Simulation summary

- caledonite (Pb5Cu2(CO3)(SO4)3(OH)6): r²SCAN+rVV10 volume 12.1 Å³/atom; vs lab value: volume 12.39 Å³/atom (diffraction)
- ReTe2Cl12 [No. 2]: r²SCAN+rVV10 m_e* 4.60 m0
- Y3AgAu2Zn2In [No. 38]: DFT-r2SCAN average partial charge on yttrium by Bader partitioning 1.73 e, average partial charge on silver by Bader partitioning -0.90 e, average partial charge on gold by Bader partitioning -1.78 e, average partial charge on zinc by Bader partitioning -0.23 e, average partial charge on indium by Bader partitioning -0.28 e
- CsCrF4 [No. 189]: r²SCAN+U average QTAIM atomic volume of Cs 33.7 Å³, average QTAIM atomic volume of Cr 7.5 Å³, average QTAIM atomic volume of F 14.8 Å³
- BaTb2PdO5 [No. 127]: DFT-r2SCAN (remark: 4f levels left out) distance to the convex hull 0.0 meV atom⁻¹, D_calc 8.48 g cm⁻³
- HfZrS4 [C2/m]: r²SCAN+rVV10 volume 23.1 Å³/atom
- RbLiBaCl4 [No. 11]: r²SCAN+rVV10 distance to the convex hull 32 meV atom⁻¹, atomisation energy per atom 3.95 eV/atom, D_calc 3.22 g cm⁻³
- CsRbSeO3 [No. 164]: r²SCAN+SOC valence-band spin splitting Δ_v 0.00 meV, coefficient α of the SOC-induced valence-band spin splitting 0.00 eV Å, spin-orbit-induced spin splitting in the conduction band 0.00 meV, conduction-band spin-splitting coefficient α 0.00 eV Å
- Rb2RuO4 [No. 62]: DFT-r2SCAN volume 19.9 Å³/atom
- K2Pd(CN)4 [No. 14]: r²SCAN+SOC valence-band spin splitting Δ_v 0.00 meV, coefficient α of the SOC-induced valence-band spin splitting 0.00 eV Å, spin-orbit-induced spin splitting in the conduction band 0.00 meV, conduction-band spin-splitting coefficient α 0.00 eV Å
- Na3LaU2N6 [C2/m]: r²SCAN shifted to the HSE06 gap zero-frequency electronic refractive index 2.47, ε_inf 6.12, n(589 nm) 2.66, optical anisotropy Δn in the long-wavelength limit 0.543, birefringence value (Δn) at λ = 589 nm 0.641, direct absorption onset at α = 1 μm⁻¹ 2.73 eV
- ilmenite-type CuVO3 [No. 148]: DFT-r2SCAN G 37.9 GPa, Young's modulus (Y) 106 GPa, Poisson ratio 0.40, D_calc 5.47 g cm⁻³, bulk modulus under hydrostatic loading 163 GPa, universal elastic anisotropy (A_U) 5.5